First-principles data

| formula | space group | system | method | remark | result | measured |
|---|---|---|---|---|---|---|
| Cr2 Fe1 Mo1 Ta2 | C2/m | - | AM05 | doubtful: it includes the strain energy of another functional's geometry | E_form -0.1 eV per atom | - |
| SbAsTe3 | Pnma | P substituting for As, 1 in 8 | r²SCAN+D3(BJ) | - | a 10.20 Å; b 4.123 Å; cell parameter along the c axis 14.87 Å; average nearest-neighbor distance at the 6-coordinate dopant site 2.825 Å; relative change in volume per atom -0.617 % | - |
| F2 Fe2 O1 Se2 Sr2 | I4/mmm | (100) surface, 6.0 Å film | HSE06 hybrid DFT | doubtful: the result may owe much to the strain of another method's geometry | net magnetic moment μ 0.8 μB per atom | - |
| RbAuI4O12 | C2 | neutral Au-on-I antisite (site 1 of 2), 36-atom cell | DD-PBE0 | - | theoretical maximum gap around the Fermi energy 3.600 eV; theoretical HOMO-LUMO gap 3.600 eV; net spin magnetic moment per cell 2 μB; largest single-site spin moment (m_max) 0.825 μB | undoped RbAuI4O12 (C2): band gap 2.5 eV |
| chalcopyrite silver indium diselenide | I-42d | Ag-site Si (Si_Ag), 1 in 10 | HSE06 hybrid DFT | - | theoretical HOMO-LUMO gap 0.000 eV | - |
| V7Ru | Im-3m | Mn substituting for V (next to 8 V), 1 in 28 | r2SCAN meta-GGA | - | electronic DOS in a window of about ±0.4 eV centered on the Fermi energy 1.171 states/eV per atom | - |
| ordered Mg0.75Zn0.25La | P4/mmm | neutral La-site vacancy (V_La) (14-fold site), 32-atom cell, from the pure elements | SG4 | doubtful: it includes the strain energy of another functional's geometry | formation energy 2.0 eV | - |
| Ag2 Cl3 Na1 | I4/mmm | - | DFT (PBEsol) | - | theoretical energy gap 1.2 eV | - |